DFT results

r2SCAN meta-GGA predicts that PdPtCl₆ in R3̄ has a lowest optical-branch frequency at the BZ center (negative for an imaginary mode) of 105.3 cm⁻¹.
TM predicts that Zn₅Se₂Te₃ in I4̄m2 has a ΔH_f of -0.4 eV/atom.
HSE06 hybrid DFT predicts that tantalum diarsenide in P6₂22 (at 10 GPa) has a calculated band gap E_g of 0.0 eV.
r2SCAN meta-GGA predicts that Ge5S3Se2 in R-3m has a bulk modulus of 66 GPa.
DFT (PBEsol) predicts that Ca2ThS4 in Cmmm (-4.5% uniaxial strain along [001], other dimensions held) has a lowest optical-branch frequency at the BZ center (negative for an imaginary mode) of 59.91 cm⁻¹, an average high-frequency dielectric constant of 5.282 and a polarization-averaged long-wavelength refractive index of 2.298.
r²SCAN+D3(BJ) predicts that Bi₂Sb₂S₃Te₃ in R3̄m has a ΔH_f of -0.3 eV/atom.
PET-MAD-S 1.6+D3(BJ) (machine-learned potential) predicts that arsenic(III) fluoride in Pna2₁ (remark: without LO-TO splitting) has a highest optical phonon frequency at Γ of 689 cm⁻¹.
HSE06 hybrid DFT gives mercury peroxide in Pa3̄ (at 15 GPa) a calculated E_g^dir of 1.190 eV.
MACE-MPA-0 (machine-learned potential) predicts that Ta₆PdSb in Pm3̄ (remark: without LO-TO splitting) has a highest optical phonon frequency at Γ of 131 cm⁻¹.
HSE06 hybrid DFT predicts that Al₅As₄Sb in Imm2 (in the unit cell of Ga₅As₄Sb) has a calculated band gap E_g of 1.6 eV.
HSE06 hybrid DFT predicts that aluminum nitride in R3m has a calculated band gap E_g of 5.1 eV. In the lab, AlN (wurtzite, P63mc) shows a band gap of 6.1 eV (single crystal, 1.7 K, optical reflectance plus estimated exciton binding energy).
r²SCAN+rVV10 gives Ti₂CdCl₄ in C2/m (at 2 GPa) a unit-cell parameter a of 16.98 Å, a cell parameter along the b axis of 3.147 Å, a lattice constant c of 5.775 Å, a D_calc of 3.766 g/cm3, an average nearest-neighbor distance of 2.546 Å and an avg. NN distance at the Cd site (10 neighbors) of 3.487 Å.
DFT (PBEsol) gives Cu₄SiGeTe₆ in Cm a near-Fermi-level density of states (DOS, window half-width ≈ 0.4 eV) of 0.223 states/eV per atom.
SevenNet-0 (machine-learned potential) gives Ti2MoCu in P4/mmm (remark: without LO-TO splitting) a highest optical phonon frequency at Γ of 214 cm⁻¹.
DFT-LDA gives IrGaGe in F4̄3m a C44 of 20.70 GPa, a Voigt-Reuss-Hill Poisson ratio ν_VRH of 0.444, a polycrystalline longitudinal elastic wave velocity v_l of 4.064 km s⁻¹, a polycrystalline transverse sound velocity of 1.288 km s⁻¹ and a θ_D from the mean sound velocity of 170.6 K.
HSE06 hybrid DFT predicts that C54 TiGe2 in Fddd (-0.5% biaxial strain in the (001) plane) (remark: without LO-TO splitting) has a highest optical phonon frequency at Γ of 324 cm⁻¹.
DFT (PBEsol) gives LuAu2AgGa2 in P-3m1 (remark: without LO-TO splitting) a highest optical phonon frequency at Γ of 186 cm⁻¹.
PET-MAD-S 1.6+D3(BJ) (machine-learned potential) gives ZnGa₂SeSTe₂ in P1 a ΔH_f of -0.6 eV/atom.
r2SCAN meta-GGA gives barium trisulfide in P4̄2₁m a static dielectric constant of 12.
PET-OMAD-S+D3(BJ) (machine-learned potential) gives Lu₅YO₉ in P3m1 (remark: doubtful: it relaxed to a cell whose proportions differ from the given one's by over 8%) a Hill-averaged shear modulus G_H of 121.9 GPa, a VRH-averaged elastic modulus E of 291.9 GPa, a C11 of 434.9 GPa, a C12 of 111.9 GPa, a C13 of 84.55 GPa and a C33 of 170.4 GPa.
DFT-LDA gives Sr₂Zn₃Al in P6̄m2 a calculated band gap E_g of 0.0 eV.
PET-OMat-S (machine-learned potential) predicts that Ge₅S₂Se₂Te in R3m has a ΔH_f of -0.2 eV/atom.
r2SCAN meta-GGA gives LiNbO2 in P63/mmc (+1% uniaxial strain along [11-20]) a direction-averaged lattice contribution to the thermal conductivity at room temperature of 20.02 W/mK, a κ_lat ⊥ c at room temperature of 27.65 W/mK, a c-axis phonon thermal conductivity κ_ph at room temperature of 4.751 W/mK and a mean phonon thermal conductivity κ_ph at room temperature, excluding phonon-isotope scattering of 20.31 W/mK.
HSE12s+SOC predicts that Ti₃Ru in P4/mmm has an atomic volume of 16 Å^3/atom.
GAM gives Ba₂AgO₃ in Immm a near-Fermi-level density of states (DOS, window half-width ≈ 0.2 eV) of 0.138 states/eV per atom.
BEEF-vdW predicts that Cu3Au-type Pt₃Pb has an atomic volume of 18 Å^3/atom. When Pt3Pb (Pm-3m) is measured, the volume is 16.71 Å³/atom (diffraction).
rev-vdW-DF2 predicts that silicon carbide in Cmmm (at 6 GPa) has a lowest optical-branch frequency at the BZ center (negative for an imaginary mode) of 231.3 cm⁻¹.
r2SCAN meta-GGA predicts that Sc₂AsTe in P6₃/mmc ((0001) biaxial strain, ε_∥ = -3%, ε_⊥ = 0) has a near-Fermi-level density of states (DOS, window half-width ≈ 0.2 eV) of 0.489 states/eV per atom, an energy relative to the unstrained structure of 24.83 meV atom⁻¹ and a mean in-plane stress σ_∥ (positive = tensile) of -6.206 GPa.
DFT-LDA predicts that rock-salt scandium mononitride in Fm3̄m (remark: without LO-TO splitting) has a highest optical phonon frequency at Γ of 320 cm⁻¹. Experimentally, ScN (Fm-3m) has a highest zone-centre phonon of 340.7 cm⁻¹ (film, spectroscopic ellipsometry).
DFT (PBEsol) gives SrRuNiO₆ in P312 a C13 of 65.77 GPa, a C33 of 112.8 GPa, a C44 of 33.23 GPa, a largest local spin magnetic moment μ_spin of 0.928 Bohr magnetons, a Voigt-Reuss-Hill Poisson ratio ν_VRH of 0.368 and a polycrystalline longitudinal elastic wave velocity v_l of 5.396 km s⁻¹.
PET-MAD-S 1.6 (machine-learned potential) predicts that YGe₂TaO₈ in I4̄ has a Hill-averaged shear modulus G_H of 90.19 GPa, a VRH-averaged elastic modulus E of 237.1 GPa, a C11 of 394.8 GPa, a C12 of 169.7 GPa, a C13 of 132.0 GPa and a C33 of 289.8 GPa.
rVV10 predicts that HfSn2S6 in R-3 (at 0.5 GPa) (remark: without LO-TO splitting) has a highest optical phonon frequency at Γ of 314 cm⁻¹.